DFT results

* monoclinic Zr₄CON₂ [P2/m]: r2SCAN volume 12.3 Å³/atom
* tetragonal MgRh₂In [P4/mmm]: r2SCAN mean interband ε2 from 800 to 2500 nm 19
* tetragonal MnNi₉Sb₂ [P4/mmm]: r2SCAN quadrupole coupling size (Sb) 32.9 MHz, highest NQR line (Sb) 9.86 MHz
* rhombohedral KAg₂AlF₆ [R3̄]: r2SCAN theoretical band gap 3.02 eV
* K2RhBr2Cl4 [I4/mmm]: r²SCAN+rVV10 magnetic moment 0.11 μB/atom
* M'-DyTaO₄: r²SCAN shifted to the HSE06 gap refractive index at long wavelengths 2.04, electronic permittivity 4.16, refractive index at 589 nm 2.07, birefringence at long wavelengths 0.112, birefringence at 589 nm 0.122, Abbe number 44 [measured: electronic permittivity 4.66 (M'-type fergusonite, P2/a, ceramic, 300 K, infrared reflectivity fit)]
* tetragonal Ca₂CuAu₃Ge₄ [P4̄m2]: r2SCAN states at the Fermi level 0.33 per eV per atom
* orthorhombic Li₃AgS₂ [Ibam]: HSE06 theoretical least direct gap 3.18 eV, theoretical band gap with spin-orbit coupling 3.16 eV
* rhombohedral Sr₃ZnPdO₆ [R3̄c]: r2SCAN gap slope with pressure 9.4 meV/GPa, theoretical gap slope with log volume -1.13 eV, theoretical least direct gap slope with log volume -1.39 eV, hydrostatic bulk modulus 120 GPa
* CrNi12Al3 [P4/mmm]: r2SCAN (remark: metallic, and in good metals electrons carry most of the heat) bulk over shear modulus 1.96, longitudinal sound speed 6.53 km/s, transverse sound speed 3.60 km/s, mean sound speed 4.01 km/s, Debye temperature 537 K, minimum lattice thermal conductivity 1.5 W/(m K)
* anti-ReO3-type Na₃N: r²SCAN+rVV10 wavelength (dip in reflectance) 570 nm, reflectance (dip in reflectance) 16 %
* orthorhombic ScHf₂Rh₂ [Cmcm]: r2SCAN reflectance (450 nm) 42 %, reflectance (550 nm) 48 %, reflectance (633 nm) 54 %, reflectance (650 nm) 55 %
* orthorhombic Tl₂MnTe₂ [Ibam]: r²SCAN+SOC magnetic anisotropy constant 0.19 MJ/m³, magnetic anisotropy energy 0.20 meV per magnetic atom
* tetragonal RbNi₄As₃ [P4/mmm]: r2SCAN unscreened plasma energy of free electrons 4.01 eV, least unscreened plasma energy over polarisations 0.68 eV, lowest plasmon 14.14 eV, plasmonic quality −ε1/ε2 at 633 nm 0.54, sunlight absorbed by an opaque piece 45 %, daylight through a 10 nm film 40 %
* tetragonal La₂MnZnAs₂O₂ [P4̄m2]: r2SCAN energy above hull 0.0 meV/atom, cohesive energy 5.14 eV/atom, density 6.28 g/cm³
* orthorhombic RaGdAuSe₃ [Cmcm]: r²SCAN+rVV10 band centre from the valence band top (filled shells, Se 4p) -2.53 eV